Calculated properties

* Y2AlBN4 in P3m1, at 8 GPa: PET-OMAD-S (machine-learned potential) average volume per atom 12.4 Å³ per atom
* NaBiS2 (sodium bismuth sulfide) in P4/mmm: DFT (PBE) average volume per atom 23.3 Å³ per atom
* LaHg2 in P6/mmm: DFT (PBEsol) (remark: without LO-TO splitting) maximum zone-center phonon frequency (no LO-TO splitting) 120 cm-1
* MgCdS2 in P3m1: r2SCAN meta-GGA computed energy gap 2.43 eV
* AuAg2 in I4/mmm: DFT (PBE) electronic DOS in a window of about ±0.2 eV centered on the Fermi energy 0.263 states/eV per atom, average Fermi velocity 12.35 10⁵ m/s
* AgBr (silver(I) bromide) in Cmcm: PET-OMAD-S (machine-learned potential) average volume per atom 21.9 Å³ per atom [expt.: AgBr (Fm-3m): volume = 24.04 Å³/atom (diffraction)]
* GaFeO3 in R32, -1.2% biaxial strain in the (11-20) plane: DFT (PBE) (remark: not the ground state) net magnetic moment μ 1.00 Bohr magnetons per atom [expt.: unstrained GaFeO3 (orthorhombic Pc2_1n, Pna21): saturation moment per atom = 0.09 μB (ceramic, 5 K, vibrating sample magnetometry)]
* BaTi3O6 in R32: DFT (PBE) (remark: doubtful: it includes the strain energy of another functional's geometry) formation energy per atom -2.75 eV/atom
* Hg2Sb2Te5 in P-3m1: DFT-LDA (remark: doubtful) electronic DOS in a window of about ±0.2 eV centered on the Fermi energy 0.252 states/eV per atom
* GeSb2Te4, sheet: DFT (PBEsol) (remark: doubtful) ionization energy 5.05 eV
* Cu2AsCl in P3m1: DFT (PBE) density ρ 5.111 g/cm3, average nearest-neighbor distance 2.308 Å, unit-cell edge length a 3.509 Å, Cu-site bond distance averaged over the first neighbor shell 2.384 Å
* Ga5PAs4 in R3m, -1% biaxial strain in the (0001) plane: DFT (PBE) hole eff. mass (directional harmonic avg.) 0.078 m_0, E_strain 2.382 meV per atom, average in-plane stress (tensile positive) -1.553 GPa
* Zr3Si3N8 in C2: r2SCAN meta-GGA computed energy gap 1.95 eV
* Ga3AlN4 in P-43m, +1% uniaxial strain along [111], other dimensions held: DFT (PBEsol) average nearest-neighbor distance 1.920 Å, shortest center-to-vertex distance in the Ga coordination polyhedron 1.952 Å, maximum first-shell bond length around gallium 1.959 Å
* Al6Te2Se3S in Cm: PBE+D3 hole eff. mass (directional harmonic avg.) 0.500 m_0
* CrNbS4 in Cmmm, -1.5% biaxial strain in the (001) plane: DFT (PBEsol) net magnetic moment μ 0.41 Bohr magnetons per atom
* Y2Si2O7 in P21/m, +2% uniaxial strain along [100], other dimensions held: DFT (PBEsol) computed energy gap 5.15 eV
* H4SnN2F2 in C2/m, +1.5% shear strain between [001] and [010]: rev-vdW-DF2 (remark: doubtful) hole eff. mass (directional harmonic avg.) 1.027 m_0
* HfZrO4 (HZO) in P-4m2, at 3 GPa: CHGNet 0.3.0 (machine-learned potential) average volume per atom 11.3 Å³ per atom
* Fe2PtNi5 in Pmm2, +3% uniaxial strain along [001]: vdW-DF-C09 electronic DOS in a window of about ±0.4 eV centered on the Fermi energy 0.900 states/eV per atom, spin polarization near EF -54.33 %, largest single-site spin moment (m_max) 2.863 μB
* Mg2CdCaSe4 in Cm, +3% biaxial strain in the (001) plane: SevenNet-l3i5 (machine-learned potential) E_strain 8.402 meV per atom, average in-plane stress (tensile positive) 1.484 GPa
* δ-zirconium dihydride in Fm-3m: DFT (PBE) (remark: doubtful: the cell is unstable against strain in DFT) C11 87.08 GPa, C12 157.0 GPa, C44 -33.43 GPa
* B2 FeRh in Pm-3m: DFT (PBEsol) C12 191.8 GPa, C44 124.9 GPa, largest single-site spin moment (m_max) 3.104 μB, unscreened plasma energy averaged over polarisation directions 5.816 eV, direction-averaged resistivity scaling figure of merit (ρ0λ) 7.660 10⁻¹⁶ Ω m², ν (Hill average) 0.330 [expt.: ordered moment = 3.17 μB (CsCl type, for Fe, ferromagnetic state above 320 K, near-equiatomic)]
* Ge (germanium): DFT-LDA average volume per atom 21.8 Å³ per atom [expt.: volume = 22.63 Å³/atom (298 K, diffraction)]
* Zn2SeTe in P3m1, -1% biaxial strain in the (10-10) plane: Stillinger-Weber (force field) E_strain 2.106 meV per atom, average in-plane stress (tensile positive) -1.341 GPa
* CsCl-type ScAl, +4.5% biaxial strain in the (111) plane, other dimensions held: DFT (PBEsol) average nearest-neighbor distance 2.897 Å, shortest center-to-vertex distance in the Sc coordination polyhedron 2.897 Å, maximum first-shell bond length around scandium 3.013 Å
* 3C-silicon carbide, -3% biaxial strain in the (111) plane: GLLB-SC CBM effective mass 0.30 m_0 [expt.: unstrained SiC (zincblende, F-43m): electron mass = 0.31 m_e]
* baddeleyite-type TiO2 in P21/c, +1% biaxial strain in the (100) plane: HSE06 hybrid DFT computed energy gap 3.63 eV [expt.: unstrained TiO2 (phase not stated): band gap = 3.2 eV]
* Zr2CuAuIn in Cmmm: DFT (PBEsol) average volume per atom 18.8 Å³ per atom
* Li2MnCoP2 in P-4m2, +0.5% biaxial strain in the (001) plane: MACE-MPA-0 (machine-learned potential) lowest optical-branch frequency at the BZ center (negative for an imaginary mode) 176.5 cm-1
* HfMoCSi in R3m: SevenNet-l3i5 (machine-learned potential) C44 79.19 GPa, ν (Hill average) 0.333, polycrystalline longitudinal elastic wave velocity vl 5.530 km s⁻¹, polycrystalline shear wave velocity 2.768 km s⁻¹, Debye characteristic temperature from elastic data 380.3 K
* In3Al3N4P2 in P3m1, on the lattice of In3Al3N4As2: HSE06 hybrid DFT computed energy gap 0.00 eV